First-principles data

TiCr₂B₄ (space group Immm) by DFT-r2SCAN (remark: doubtful: the average over energy may be far from the value at the Fermi level itself, and can even change the other way) -> density of states N(E) averaged over approximately E_F ± 0.2 eV 0.545 states/eV per atom
C10H10Cl4N2Pt (space group C2/m), at 1.5 GPa by DD-PBE0 -> theoretical energy band gap 3.0 eV
Y₂Hf₃NbRh₆ (space group I4mm) by DFT-PBEsol -> cell volume per atom 18 Å3/atom
americium dibromide (space group P2₁/c) by DFT-r2SCAN -> formation enthalpy -2.2 eV atom⁻¹
ErLi₂Au₃ (space group P4/mmm), at the lattice parameters of LaLi₂Au₃ by DFT-r2SCAN -> density of states N(E) averaged over approximately E_F ± 0.2 eV 1.032 states/eV per atom, spin polarisation near the Fermi level -68.83 %, maximum local spin moment 2.511 μ_B
C₈H₇ClO₂Ru (space group P1̄), biaxial ε_∥ = +2%, (001) plane by DFT-r2SCAN -> electron effective mass m* 3.14 m_0
SrCaO2 (space group R-3m), +2% biaxial strain in the (0001) plane by DFT-HSE06 -> theoretical energy band gap 4.9 eV
HfMoNb (space group P4/nmm) by DFT-PBEsol -> theoretical energy band gap 0.0 eV
Fe₁₀CoPd (space group P1̄) by PET-OMat-S (machine-learned potential) -> bulk modulus B_0 161 GPa
MnPt3O6 (space group Cmmm) by DFT-r2SCAN (remark: not the ground state) -> lattice parameter along the a axis 7.142 Å, lattice constant b 10.02 Å, lattice parameter c 3.187 Å, mass density 10.72 g cm⁻³, ⟨d_NN⟩ 2.023 Å
C40 tungsten disilicide by SCAN -> cell volume per atom 13 Å3/atom; vs lab value: WSi2 (I4/mmm): volume 13.48 Å³/atom (diffraction)
tungsten digermanide (space group I4/mmm), biaxial ε_∥ = +3.6%, (001) plane by DFT-HSE06 -> theoretical energy band gap 0.0 eV
TaPt₂Ni (space group I4/mmm) by DFT-HSE06 -> theoretical energy band gap 0.0 eV
Zr₄CuIn₃ (space group P4/mmm), at the lattice parameters of Zr₄AuIn₃ by DFT-PBEsol -> density of states N(E) averaged over approximately E_F ± 0.2 eV 0.637 states/eV per atom, Voigt–Reuss–Hill shear modulus 48.24 GPa, Young's modulus (Voigt–Reuss–Hill average) 123.8 GPa, elastic constant C11 153.4 GPa, elastic constant C12 55.54 GPa, elastic constant C13 73.96 GPa
CdAl₇ (space group Fm3̄m) by DFT-PBEsol -> wavenumber of the lowest-lying optical phonon at the Brillouin zone centre (negative if imaginary) 71.15 1/cm
IrNi₅ (space group C2/m), -0.8% [001] uniaxial strain by DFT-PBEsol -> lattice parameter along the a axis 7.920 Å, lattice constant b 3.552 Å, lattice parameter c 4.966 Å, mass density 12.19 g cm⁻³, ⟨d_NN⟩ 2.463 Å, shortest Ir–neighbor distance in the first coordination shell 2.483 Å